DFT results

Within PBEsol, a neutral In vacancy in InAlO3 (R32) (40-atom cell) is found to have a net spin moment of the cell of 3 μB and a largest spin moment on one atom of 0.280 μB.

delafossite LaCuO2 (R-3m) was studied in r2SCAN, where its lattice constant a equals 3.845 Å, its lattice constant c equals 16.94 Å, its density equals 5.383 g/cm³, its mean distance to the nearest neighbour equals 1.964 Å and its shortest distance between two atoms equals 1.804 Å. Experimentally, LaCuO2 (R-3m) has a = 3.833, c = 17.092 Å (delafossite).

The (0001) face of tin dioxide (SnO2) (No. 154) (6.4 Å film) was studied in PBE, where its ionization energy equals 7.96 eV. In experiments on SnO2 (rutile, P42/mnm), the ionisation energy is 8.5 eV.

ordered Ga0.2Al0.8P0.8As0.2 (No. 8) was studied in PBE (remark: doubtful), where its mean electron mass equals 0.34 m_e.